According to WC, Sn3PO4F3 (R3, No. 146) has a calculated Eg of 3.49 eV. As measured, it has an optical gap of 4.31 eV (at room temperature, by diffuse reflectance, on a powder).

According to mBEEF, ordered Rb0.5K0.5TlCl2 (P2/m, No. 10) (remark: doubtful) has a direction-averaged hole mass mh (harmonic mean) of 2.181 m_e.

At the DFT-PBEsol level, In2AlNAs2 (I-4m2) (-0.5% biaxial strain in the (001) plane) shows a lowest zone-center optical phonon frequency (negative if imaginary) of 58.72 1/cm.

According to DFT (r2SCAN), Li2TlGaTe4 (I-4, No. 82) has an εs of 11.6.

According to hybrid DFT (HSE06), CuAg (Pmmn, No. 59) has an E_form of 0.10 eV per atom.

At the BLYP level, AgO (P42/mmc, No. 131) shows a density of states within about 0.2 eV of the Fermi energy of 0.472 states/eV per atom, an average electron speed at the Fermi level of 3.417 10⁵ m/s, a Drude plasma energy ħω_p averaged over directions of 3.147 eV, a free-carrier plasma energy in the ab plane of 2.772 eV, a Drude plasma energy ħω_p along the c axis of 3.787 eV and a direction-averaged ρλ of 18.64 10⁻¹⁶ Ω m².

At the DFT (r2SCAN) level, Ti2PdNi3Al2 (P-4m2, No. 115) shows a density of states within about 0.2 eV of the Fermi energy of 0.800 states/eV per atom.

At the SOGGA level, Y4AgAl3 (Pmmm, No. 47) (on the lattice of Sc4AgAl3) shows a density of states within about 0.2 eV of the Fermi energy of 0.607 states/eV per atom.

At the DFT-PBEsol level, ordered Nb0.25Ta0.75 (P4/mmm, No. 123) shows a volume per atom of 17.6 A^3/atom.

At the DFT (r2SCAN) level, LaNiGa (C2/m, No. 12) shows an E_form of -0.54 eV per atom.

According to DFT (r2SCAN), Ta2HfMoP4 (P3m1, No. 156) (on the lattice of Ta2NbMoP4) has a mean nearest-neighbor separation of 2.488 Å and a ⟨d⟩ from the Hf site to its 6 NNs of 2.606 Å.

At the TPSS level, TiVGe (P-62m, No. 189) shows a density of states within about 0.2 eV of the Fermi energy of 0.942 states/eV per atom, a degree of spin polarisation around EF of 46.00 % and a maximum local spin moment of 0.814 μB.

At the AM05 level, ordered PbHg0.5Zn0.5S2 (P3m1, No. 156) shows a direction-averaged hole mass mh (harmonic mean) of 0.405 m_e.

At the hybrid DFT (HSE06) level, Na2MoBr6 (R-3, No. 148) (-3% uniaxial strain along [11-20]) shows a net magnetic moment μ of 0.22 μB/atom.

At the DFT (r2SCAN) level, Tl3NbS4 (I-43m) shows a calculated lowest direct bandgap of 2.736 eV. Measurements on Tl3NbS4 (I-43m) find a band gap of 2.58 eV.

According to PET-OMAD-S (machine-learned potential), TaSi5C6 (P3m1, No. 156) has a lowest zone-center optical phonon frequency (negative if imaginary) of 58.09 1/cm.

At the WC level, KSrSb (P4/nmm) (remark: doubtful) shows a direction-averaged hole mass mh (harmonic mean) of 0.946 m_e.

According to MN12-SX, L1₂-ordered Pd3Ag (-0.75% biaxial strain in the (001) plane) has a calculated Eg of 0.00 eV.

According to PET-OMAD-S (machine-learned potential), rocksalt LaSe has a speed of sound (longitudinal, polycrystalline) of 4.086 km s⁻¹, a transverse sound velocity vt of the polycrystalline aggregate of 1.688 km s⁻¹ and a Debye temperature ΘD from the average sound velocity of 188.9 K. Experiment gives it a Debye temperature of 231 K (calorimetric, low-temperature specific heat).

At the hybrid DFT (HSE06) level, In3P2N (Imm2, No. 44) shows a calculated Eg of 0.24 eV.

At the DFT (LDA) level, Sb4Al4NAs7 (R3m, No. 160) shows a density of states within about 0.4 eV of the Fermi energy of 0.359 states/eV per atom.

According to vdW-DF2, InVO4 (F-43m, No. 216) has a lowest zone-center optical phonon frequency (negative if imaginary) of -83.42 1/cm.

At the HISS level, Ta2NbVS8 (Pmm2, No. 25) shows a maximum local spin moment of 1.701 μB.

At the sX-LDA level, ZrAgGa2 (P4/mmm, No. 123) (+1.5% biaxial strain in the (001) plane) shows a calculated Eg of 0.00 eV.

According to PET-OMAD-S (machine-learned potential), TiMoSi (Fmmm, No. 69) has a volume per atom of 14.5 A^3/atom.

At the LAK level, Ti2MoCr (Fm-3m, No. 225) (remark: not the ground state) shows a net magnetic moment μ of 0.87 μB/atom.

At the DFT-PBEsol level, ZnHfSiO5 (C2/c, No. 15) shows an average electron effective mass of 0.49 m_e.

At the DFT (r2SCAN) level, ordered W1.5Mo1.5Al (P-4m2, No. 115) shows a density of 12.03 g/cm3, a mean nearest-neighbor separation of 2.718 Å, a lattice parameter a of 4.331 Å, a lattice parameter c of 6.572 Å and a ⟨d⟩ from the Al site to its 12 NNs of 2.833 Å.

According to DFT-PBEsol, LaAuS2O (P21, No. 4) has an E_form of -1.34 eV per atom.

At the DFT-PBEsol level, SiC2N4 (Pn-3m, No. 224) shows a lowest zone-center optical phonon frequency (negative if imaginary) of -31.77 1/cm, an average ε∞ of 2.611, a n_avg (long-wavelength limit, mean over directions) of 1.616 and a birefringence Δn (ne − no) of 0.000.

According to optPBE-vdW, In5P2As2Sb (Cm) (+1.6% uniaxial strain along [100]) has an energy relative to the unstrained structure of 1.796 meV per atom and a uniaxial stress (tension positive) of 1.200 GPa.

At the hybrid DFT (HSE06) level, CrCuTe4 (P2/m, No. 10) (-3% biaxial strain in the (100) plane) shows a net magnetic moment μ of 0.50 μB/atom.